Computed values

Crystal, Symmetry, Case, Functional, Least direct gap by G0W0 from HSE06 [eV], Excess of the least direct gap over the band gap by G0W0 from HSE06 [eV], experimental value
K3RbO2, P-4m2, start: HSE06, G₀W₀@HSE06, 4.02, 0.09, -
LaLi3P2, P-3m1, start: HSE06, G₀W₀@HSE06, 1.62, 0.47, -
TlKH4, I41/a, start: HSE06, G₀W₀@HSE06, 5.95, 0.44, -
TaOCl2, P6/mmm, start: HSE06, G₀W₀@HSE06, 2.55, 0.07, -
LaBrO4C, Amm2, -, G₀W₀@HSE06, 5.40, 0.09, -
PdNa2H6, Fm-3m, start: HSE06, G₀W₀@HSE06, 6.30, 0.85, -
RuTaSb, F-43m, -, G₀W₀@HSE06, 2.15, 1.12, -
NH4I7, R3m, start: HSE06, G₀W₀@HSE06, 2.56, 0.00, -
InCl, Pnma, start: HSE06, G₀W₀@HSE06, 3.05, 0.58, -
RuKO4F, R3, -, G₀W₀@HSE06, 4.94, 0.07, -
BiCs3, Fm-3m, start: HSE06, G₀W₀@HSE06, 1.83, 0.41, -
Cs5Pb3F15, R3m, start: HSE06, G₀W₀@HSE06, 4.83, 0.09, -
CdYNaO3, C2/m, start: HSE06, G₀W₀@HSE06, 4.61, 0.07, -
double perovskite InBa2SbO6, -, -, G₀W₀@HSE06, 3.69, 0.00, -
BiAgTe2, R-3m, start: HSE06, G₀W₀@HSE06, 1.40, 1.11, "BiAgTe2 (rocksalt (B1), Fm-3m): band gap 0.3 eV"
RbBr3, Pnma, start: HSE06, G₀W₀@HSE06, 4.91, 0.11, -
SrKAs, P4/nmm, start: HSE06, G₀W₀@HSE06, 2.30, 0.15, -
CaLiN, Pnma, start: HSE06, G₀W₀@HSE06, 2.91, 0.00, -
Mg3K2SiP4, C222, -, G₀W₀@HSE06, 3.07, 0.46, -
B4 MgSe, -, -, G₀W₀@HSE06, 4.78, 0.00, "MgSe (zinc blende, F-43m): band gap 4.05 eV (300 K)"
Sr2NH, R-3m, -, G₀W₀@HSE06, 3.21, 0.00, -
Sr2CoH5, I4mm, start: HSE06, G₀W₀@HSE06, 1.55, 0.03, -
Na2K2TeO5, C2, start: HSE06, G₀W₀@HSE06, 5.36, 0.02, -
AgSbO3, Fd-3m, -, G₀W₀@HSE06, 3.08, 0.03, "optical gap 2.3 eV (at room temperature, by spectroscopic ellipsometry, on a polished pressed pellet)"
KOsO4Cl, F-43m, -, G₀W₀@HSE06, 4.88, 0.03, -
Rb4(O2)Br2, I4/mmm, -, G₀W₀@HSE06, 4.70, 0.45, -
RhAsS, Pca21, start: HSE06, G₀W₀@HSE06, 2.47, 0.35, -
VTlK2S4, I-42m, start: HSE06, G₀W₀@HSE06, 3.22, 0.08, -
PdK2BrF3, Amm2, -, G₀W₀@HSE06, 4.75, 0.01, -
CaO2, Immm, start: HSE06, G₀W₀@HSE06, 6.67, 0.57, -
γ-InSe, R3m, start: HSE06, G₀W₀@HSE06, 1.42, 0.00, smallest direct gap 1.35 eV (rhombohedral)
Sn2Rb2O3, R-3m, -, G₀W₀@HSE06, 2.64, 0.00, -